Calculated properties

Q: What does DFT-HSE06 give for Sn₄Se₃STe₄ (space group Cm, No. 8)?
A: The density of states within about 0.4 eV of the Fermi level is 0.173 states/eV per atom.

Q: What does DFT-r2SCAN give for a (001)-oriented RbSb₂Se₄ surface (space group P1̄, No. 2) (9.3-Å-thick slab)?
A: The surface energy is 0.2 J/m².

Task: estimate the MS-PBEl result for Zr2Nb2C3 (space group C2/m).
Answer: density of states within about 0.2 eV of the Fermi level 0.303 states/eV per atom

Task: estimate the DFT (LDA) result for carbon (space group P6/mmm, No. 191).
Answer: computed gap between filled and empty levels 0.000 eV

Task: estimate the DFT-HSE06 result for a Sb atom occupying a Nb lattice site (Sb_Nb) in fergusonite lanthanum orthoniobate (space group C2/c, No. 15) (substituted fraction x = 1/4) (remark: doubtful: the cell's symmetry or starting geometry may have kept it from a lower structure).
Answer: computed widest gap near the Fermi level 5.483 eV and computed gap between filled and empty levels 5.483 eV
Experimentally, undoped LaNbO4 (monoclinic fergusonite, C2/c) has a band gap of 4.35 eV (powder, UV-vis diffuse reflectance).

Q: What does DFT-PBEsol give for D03 trimanganese silicide (remark: doubtful)?
A: The density of states within about 0.4 eV of the Fermi level is 0.956 states/eV per atom, the spin polarisation near the Fermi level is 64.94 % and the largest spin moment on one atom is 2.203 μB.
Experiment gives Mn3Si (Fm-3m) an ordered moment of 0.19 μB (DO3, for Mn, A,C site).

Task: estimate the DFT (LDA) result for Nb12SeS3 (space group Fm-3) (remark: doubtful: it includes the strain energy of another functional's geometry).
Answer: formation energy -0.3 eV per atom

Task: estimate the vdW-DF-C09 result for the (100) surface of WFePt2 (space group I4/mmm) (5.7 Å film) (remark: doubtful: it includes the strain energy of another functional's geometry).
Answer: surface energy 3.3 J/m²

Task: estimate the DFT-HSE06 result for a (112̄0)-oriented Al₃B₂As₅ surface (space group R3m, No. 160) (5.6-Å-thick slab).
Answer: ionization potential 4.8 eV

Q: What does DFT-PBEsol give for the (100) surface of Pt7Ni4 (space group P-1) (13.6 Å film)?
A: The net magnetic moment is 0.5 μB per atom.

Task: estimate the AM05 result for the (110) surface of Ru5GeSi4 (space group P4/mmm) (6.2 Å film).
Answer: work function 4.7 eV

Task: estimate the TASK result for Ni₅PtCoFe₃ (space group Pm, No. 6).
Answer: computed band gap 0.0 eV

Task: estimate the rev-vdW-DF2 result for the (100) surface of TiRh2 (space group Cmmm) (7.6 Å film).
Answer: density of states within about 0.2 eV of the Fermi level 0.784 states/eV per atom

Q: What does DFT-r2SCAN give for neutral antisite Sn on the In sublattice (Sn_In) (site 1 of 4) in BiSn₂In₉ (space group P4/mmm, No. 123) (cell size N_atoms = 24)?
A: The density of states within about 0.4 eV of the Fermi level is 0.482 states/eV per atom.

Q: What does DFT-PBEsol give for MgHg2Zn2Te5 (space group I-4m2)?
A: The lowest optical phonon at the zone centre (negative if imaginary) is 19.04 cm⁻¹.

Task: estimate the DFT-PBEsol result for a (110) thin film of Ag₄Au (~9 Å thick ({210} of the parent cubic lattice), outermost Ag replaced by Pd).
Answer: work function 4.6 eV

Q: What does SevenNet-l3i5+D3(BJ) (machine-learned potential) give for BiCa₂SbSe₄F₂ (space group Imma, No. 74)?
A: The shear modulus (Hill average) is 19.22 GPa, the Young's modulus (Hill average) is 51.92 GPa, the highest zone-centre vibration of the computed cell is 328.2 cm⁻¹, the energy of mixing from CaBiSe2F and CaSbSe2F in the P4/nmm structure is 2.391 meV/atom, the Poisson's ratio (Hill average) is 0.350 and the longitudinal speed of sound in a polycrystal is 3.870 km/s.

Task: estimate the DFT-PBEsol result for an Al atom occupying a Zn lattice site (Al_Zn) (3-fold site) in Zn₃RhCa₃ (space group P1̄, No. 2) (substituted fraction x = 1/12).
Answer: density of states within about 0.4 eV of the Fermi level 0.616 states/eV per atom

Q: What does DFT-r2SCAN give for Pd₂Ti (space group I4/mmm, No. 139)?
A: The lattice constant a is 3.248 Å, the lattice constant c is 8.693 Å, the density is 9.444 g/cm³, the mean distance to the nearest neighbour is 2.672 Å and the mean distance from Ti to its 14 nearest neighbours is 2.880 Å.
Measurements on it find a = 3.24, c = 8.48 Å (MoSi2 type).

Task: estimate the DFT-HSE06 result for a neutral Y vacancy defect (v_Y) (site 2 of 4) in ScY₄Se₇ (space group Cm, No. 8) (36-atom cell, μi = μi(pure element)) (remark: doubtful: it includes the strain energy of another functional's geometry).
Answer: formation energy 2.6 eV

Q: What does r2SCAN+SOC give for a (110)-oriented In₃Pd₇ surface (space group C2/m, No. 12) (7.8-Å-thick slab)?
A: The work function is 4.5 eV.

Q: What does DFT-PBEsol give for an Ag atom occupying a Mg lattice site (Ag_Mg) in huanzalaite (magnesium wolframate) (substituted fraction x = 1/4) (remark: doubtful: the moment doesn't fit the electron count, so bands are partly filled on this k-mesh)?
A: The net spin moment of the cell is 0.767 μB and the largest spin moment on one atom is 0.339 μB.

Task: estimate the DFT-HSE06 result for a (010)-oriented In₅P₂Sb₃ surface (space group Immm, No. 71) (8.7-Å-thick slab).
Answer: computed band gap 0.0 eV

Q: What does SOGGA give for a (101̄0)-oriented In₃RhCa₃Ge₂ surface (space group P6̄2m, No. 189) (19.0-Å-thick slab)?
A: The density of states within about 0.2 eV of the Fermi level is 0.654 states/eV per atom.